Formula, Space group, Case, Method, Remark, Calculated band gap [eV], measured
3R-MoSSe, R3m, "2D sheet, 1 layer", HSE06@PBE, -, 2.3, "MoSSe (P3m1): band gap = 1.96 eV (film, 1 layer, 13 K, scanning tunnelling spectroscopy)"
(010) Mn3S2Se surface, Immm, 7.3 Å film, LDA, -, 0.0, -
(100) HgMg2SeTe2 surface, Imm2, 9.0 Å film, HSE06@PBE, -, 2.2, -
(11-20) wurtzite beryllium telluride surface, P63mc, 16.0 Å film, HSE06, -, 2.9, bulk BeTe (F-43m): band gap = 2.8 eV (indirect)
titanium dioxide(B), -, "(001) face, 12.7 Å film", PBEsol, "doubtful: the k-points may have missed a band edge, or a crossing of bands", 2.5, "TiO2 (TiO2 (B), C2/m): band gap = 3.0 eV (n-type)"
FeCoPtNi, Cm, -, PBE, -, 0.0, -
cadmium tin sulfide CdSnS2, R3m, -, rev-vdW-DF2, -, 0.8, -
(0001) beta-germanium nitride surface, -, 4.6 Å film, HSE06@PBE, -, 1.5, -
chalcopyrite AgInS2, I-42d, "(110) surface, 6.3 Å film", HSE06@PBE, -, 2.6, "bulk AgInS2 (chalcopyrite, I-42d): band gap = 1.9 eV"
aluminum indium gallium arsenide Al3InGa2As6, P1, -, HSE06+D3(BJ), -, 1.9, -
Pb4SO3, Pm, -, HSE06, -, 2.1, -
Janus SnSSe, P3m1, "sheet, 5 layers", HSE06@PBE, -, 0.9, "SnSSe (alloy, P-3m1): band gap = 1.59 eV (nanostructure, diffuse reflectance)"
PtPdGeSi, Pmn21, "(100) surface, 3.6 Å film", PBE+SOC, -, 0.0, -
cadmium manganese chloride CdMnCl4, P2/m, "2D sheet, 2 layers", PBE+U, -, 3.4, -
Hg4Zn2Se3Te3, Pm, -, PBEsol, -, 0.0, -
(11-20) In3NP2 surface, P3m1, 5.9 Å film, r2SCAN+D4, -, 0.8, -
sodium chloride (NaCl), -, "(110) face, 7.9 Å film", r2SCAN+D3(BJ), -, 5.2, "bulk NaCl (NaCl structure, Fm-3m): band gap = 8.6 eV"
K4MnZnTe4, I222, -, HSE06, -, 2.7, -
tungsten molybdenum telluride WMoTe4, Pmma, -, HSE06@PBE, -, 1.2, -
platinum (Pt), Cmcm, -, PBE, -, 0.0, "Pt (Fm-3m): band gap = 0 eV (a metal, no gap)"
cadmium manganese telluride CdMnTe2, P-3m1, "(11-20) face, 8.3 Å film", revPBE, doubtful: so small a gap may close between the k-points, 0.1, "bulk CdMnTe2 (alloy, F-43m): band gap = 2.1 eV (293 K, optical absorption edge)"
scandium aluminum nitride ScAl5N6, C2/m, -, vdW-DF-cx, -, 2.6, -
InGaSe2, P63mc, -, HSE06@PBE, -, 1.1, -
GaAl4P3Sb2, R3m, "(11-20) surface, 8.1 Å film", HSE06, -, 1.5, -